[PBEsol on HSE06 bands + SOC] carborundum in P4_2/mnm, (001) in-plane biaxial strain of -1.6%: orientation-averaged electron mobility at 300 K = 1729 cm²/Vs, average electron mobility in the strained plane at 300 K = 1944 cm²/Vs; vs lab value: unstrained SiC (α, P63mc): electron mobility = 400 cm²/(V s) (hexagonal, polytype uncertain)
[SevenNet-0 (machine-learned potential)] Zn2CdAl2Se6 in P1: G_VRH = 17.36 GPa, modulus of elasticity (Hill average) = 44.27 GPa, highest Γ-point phonon frequency of the simulation cell = 328.0 cm^-1, enthalpy of mixing ΔH_mix from the R3 end members Zn3Al2Se6 and Cd3Al2Se6 = 1.315 meV atom⁻¹, ν (Hill average) = 0.275, longitudinal wave velocity of the polycrystalline aggregate = 3.532 km/s
[DFT-r2SCAN] PtSe in R3m, +1% biaxial strain in the (0001) plane: lattice strain Δd/d_0 of the (0001) planes = -1.003 %
[DFT-PBEsol] Al2Cu2S2TeSe in Cm: mean atomic volume = 19 A^3/atom
[PBEsol on HSE06 bands + SOC] ZrTiPt2Si2 in P-4m2, (001) in-plane biaxial strain of -3%: isotropically averaged hole mobility (T = 300 K) = 195.3 cm²/Vs, mean μ_p within the strained plane at T = 300 K = 214.5 cm²/Vs, hole mobility μ_h normal to the plane of strain at 300 K = 156.8 cm²/Vs
[DFT-HSE06] MgZn4SSe4 in I-4m2, -1% uniaxial deformation along [001]: computed E_g (direct) = 2.696 eV, strain energy = 0.340 meV atom⁻¹, uniaxial normal stress (compression negative) = -0.466 GPa
[rVV10] Cu2TiSnO6 in Pmm2 (remark: not the ground state): computed band gap E_g = 0.0 eV
[r2SCAN+rVV10] Hf2NbIrO8 in Cmm2: E_f = -2.9 eV/atom
[optB88-vdW] Co2Al2Ge in P-3m1: mean density of states in a window of roughly ±0.2 eV centred on E_F = 0.643 states/eV per atom
[optB86b-vdW] Pb2MgSnTe4 in R3m, (11-20) in-plane biaxial strain of -2%: computed band gap E_g = 0.3 eV
[DFT-r2SCAN] ordered AlAs0.5Sb0.5 in Pmm2: computed band gap E_g = 0.9 eV
[WC] MgSc2Al in Fm-3m: mean density of states in a window of roughly ±0.2 eV centred on E_F = 0.643 states/eV per atom, average Fermi velocity = 3.235 10⁵ m/s
[DFT-PBEsol] LiBaInSb2 in I-4m2: mean atomic volume = 29 A^3/atom
[r2SCAN+D3(BJ)-ATM] AsTaO4 in Pnc2: computed band gap E_g = 3.3 eV
[HSE06+D3] AuS2Br in C2221: mean atomic volume = 27 A^3/atom
[DFT-PBEsol] TiNi3Zn2 in P4/mmm: E_f = -0.3 eV/atom
[WC] MoCuAl4 in I4/mmm: mean atomic volume = 18 A^3/atom
[DFT-r2SCAN] Ca2Li3 in P-3m1: mass density = 1.072 g/cm^3, average nearest-neighbour interatomic distance = 2.997 Å, cell length a = 4.612 Å, unit-cell edge length c = 8.493 Å, mean first-shell distance ⟨R⟩ for the Li site = 3.032 Å
[DFT (LDA)] Zr6PtZn in Pm-3: E_f = -0.4 eV/atom
[DFT-r2SCAN] WMoGa in I4mm (remark: doubtful): ρ(300 K) = 65 uOhm cm
[DFT-r2SCAN] Sc2In2O in R-3m: mean atomic volume = 19 A^3/atom
[N12-SX] B2 iron monosilicide, (111) in-plane biaxial strain of +2%: mean density of states in a window of roughly ±0.2 eV centred on E_F = 0.034 states/eV per atom, strain energy = 10.60 meV atom⁻¹, direction-averaged in-plane stress σ_ip (positive for tension) = 8.519 GPa
[DFT-PBEsol] KSnH in P2_1/m: transverse sound velocity v_t of the polycrystalline aggregate = 1.720 km/s, elastic-constant Debye temperature T_D = 191.1 K
[DD-RSH-CAM] BaMgSe2 in Cmcm, on the lattice of BaMgS2: computed E_g (direct) = 3.175 eV
[r2SCAN+SOC] HfRu2Ge in Fm-3m: mean atomic volume = 15 A^3/atom
[DFT-HSE06] BaRh2As2 in I4/mmm, keeping the BaRh2P2 lattice: wavenumber of the lowest-lying optical phonon at the Brillouin zone centre (negative if imaginary) = 100.4 cm^-1
[DFT-r2SCAN] In2PdNi in P4/mmm, keeping the Mg2PdNi lattice: mean density of states in a window of roughly ±0.2 eV centred on E_F = 0.359 states/eV per atom, average Fermi velocity = 8.455 10⁵ m/s, maximum local spin moment = 0.000 μ_B
[DFT-PBEsol] Cr3WSb8 in P422, (110) in-plane biaxial strain of -2.4%: computed band gap E_g = 0.0 eV
[rVV10] TaNbGe in I4mm, keeping the TaNbSn lattice: mean density of states in a window of roughly ±0.2 eV centred on E_F = 0.550 states/eV per atom, average Fermi velocity = 4.394 10⁵ m/s
[rSCAN] RbClF2 in R-3m (remark: doubtful: it includes the strain energy of another functional's geometry): E_f = -1.8 eV/atom
[DFT-PBEsol] TiIrGe in P-6m2: elastic-constant Debye temperature T_D = 364.8 K; vs lab value: TiIrGe (Pnma): Debye temperature = 399 K (polycrystal, calorimetric, T^3 term of low-temperature specific heat)
[G0W0+BSE] NaAg2GaCl6 in R3: n_BSE(589 nm) = 1.928